First-principles data

copper bismuth rhenium oxide (CuBi2ReO6) (#12) by PET-OMat-S (machine-learned potential) => lowest optical phonon at the zone centre (negative if imaginary) 66.76 cm⁻¹
MgNb2Rh3 intermetallic (#123) by PBEsol (remark: doubtful: the average over energy may be far from the value at the Fermi level itself, and can even change the other way) => density of states within about 0.2 eV of the Fermi level 0.858 states/eV per atom
Ti3MoCo2 intermetallic (#123) by SevenNet-0 (machine-learned potential) => volume 14.1 Å³/atom
KNaAu2S2 (Amm2) by MACE-MPA-0+D3(BJ) (machine-learned potential) => volume 24.7 Å³/atom
BaSr2Ca3 intermetallic (#123) by MS-PBEl => density of states within about 0.2 eV of the Fermi level 1.425 states/eV per atom
ordered Mg0.5Hg0.25Zn0.25Se (#156) by r2SCAN => density 5.004 g/cm³, mean distance to the nearest neighbour 2.545 Å, lattice constant a 4.191 Å, lattice constant c 13.75 Å, mean distance from the Se site to its 4 nearest neighbours 2.573 Å
ruthenium silicide (Ru2Si) (#189), in the unit cell of Co2Si by revTPSS => density of states within about 0.2 eV of the Fermi level 0.554 states/eV per atom
In6AsP3Sb2 (#1) by HSE06 => computed band gap 0.48 eV
ordered TiIn0.2Al0.8 (#123) by vdW-DF3-opt2 => volume 16.5 Å³/atom
MgGeO3 (#11) by HSE06+D3 => volume 12.1 Å³/atom; vs experiment: MgGeO3 (C2/c): volume = 10.88 Å³/atom (293 K, diffraction)
Ti3Co2Ga3 intermetallic (#189) by HSEsol => density of states within about 0.2 eV of the Fermi level 0.198 states/eV per atom
Sn2La4Ca2ON (#139) by r2SCAN (remark: without LO-TO splitting) => top optical phonon 338 cm-1